RbTaWO6 (Imma); r2SCAN+rVV10; volume 15 Å³ per atom
Cs2AgGeBr4Cl2 (P-3m1); r2SCAN+rVV10; volume 31 Å³ per atom
HgTb (Pm-3m, #221); DFT-r2SCAN; volume 25 Å³ per atom; vs experimental value: volume 24.88 Å³/atom (diffraction)
NiYGe2 (Cmcm, #63); DFT-r2SCAN; volume 18 Å³ per atom
PdZrSb (P6_3mc, #186); DFT-r2SCAN; volume 20 Å³ per atom; vs experimental value: PdZrSb (Pnma): volume 19.17 Å³/atom (diffraction)
NbO(PO4) (P42/mbc); DFT-r2SCAN; volume 14 Å³ per atom; vs experimental value: NbO(PO4) (P4/n): volume 11.97 Å³/atom (298 K, diffraction)
YLuSb2 (P4/mmm, #123); r2SCAN+rVV10; volume 29 Å³ per atom
BaCeNi2P2 (P-3m1); DFT-r2SCAN; volume 20 Å³ per atom
Rh2SiP (P2_1/m, #11); DFT-r2SCAN; volume 14 Å³ per atom
Bi2BaLi2 (I4/mmm, #139); DFT-r2SCAN; volume 28 Å³ per atom
YPd2Be3 (Cmmm); DFT-r2SCAN; volume 14 Å³ per atom
Pd5Tl2Se6 (R-3m, #166); DFT-PBEsol; volume 22 Å³ per atom
GaMg3 (Pm-3m, #221); DFT-PBE; volume 21 Å³ per atom
SnCuHoCl6 (R3, #146); r2SCANh; volume 28 Å³ per atom
InPo (Fm-3m, #225); DFT-r2SCAN; volume 33 Å³ per atom
PtO2 (Pnma); DFT-r2SCAN; volume 12 Å³ per atom